{"compound": "rhombohedral CdCs2O6Se2", "space_group": "R-3m", "system": "(10-10) plane strained biaxially by +1.5%", "method": "PET-OMat-S (machine-learned potential)", "volume per atom [Å^3/atom]": 20.1, "experiment": "unstrained CdCs2O6Se2 (R-3m): volume = 18.52 Å³/atom (298 K, diffraction)"}
{"compound": "orthorhombic FeMgO2", "space_group": "Pmmm", "method": "LDA", "volume per atom [Å^3/atom]": 9.1}
{"compound": "rhombohedral Si7Sn", "space_group": "R3", "system": "under an applied pressure of 6 GPa", "method": "GFN1-xTB (tight binding)", "volume per atom [Å^3/atom]": 19.3}
{"compound": "rhombohedral As4Ga3In2P", "space_group": "R3m", "system": "under an applied pressure of 4 GPa", "method": "PBEsol", "volume per atom [Å^3/atom]": 23.0}
{"compound": "orthorhombic Mo2Nb3W2", "space_group": "Fmm2", "method": "PET-OMat-S (machine-learned potential)", "volume per atom [Å^3/atom]": 16.9}
{"compound": "rhombohedral Bi2Se3", "space_group": "R-3m", "system": "under an applied pressure of 3 GPa", "method": "MACE-MPA-0+D3(BJ) (machine-learned potential)", "volume per atom [Å^3/atom]": 26.7, "experiment": "Bi2Se3 (R-3m) at ambient pressure: volume = 28.38 Å³/atom (diffraction)"}
{"compound": "trigonal C2MoSi", "space_group": "P3m1", "system": "under an applied pressure of 12 GPa", "method": "PBEsol", "volume per atom [Å^3/atom]": 10.9}
{"compound": "W4MoN5", "space_group": "P-6m2", "system": "+1% uniaxial strain along [0001]", "method": "MACE-MPA-0 (machine-learned potential)", "volume per atom [Å^3/atom]": 9.9}
{"compound": "orthorhombic MnNi2Pt", "space_group": "Pmm2", "method": "PBE", "volume per atom [Å^3/atom]": 12.7}
{"compound": "monoclinic MoW3", "space_group": "P2/m", "system": "(100) plane strained biaxially by -0.8%", "method": "PBE", "volume per atom [Å^3/atom]": 15.9}
{"compound": "tetragonal BaPPd2Sb", "space_group": "P4mm", "system": "(001) plane strained biaxially by -2%", "method": "PBE", "volume per atom [Å^3/atom]": 23.5}
{"compound": "tetragonal O3SrTi", "space_group": "P4mm", "system": "under an applied pressure of 15 GPa", "method": "PBEsol", "volume per atom [Å^3/atom]": 11.0, "experiment": "O3SrTi (Pm-3m) at ambient pressure: volume = 11.91 Å³/atom (diffraction)"}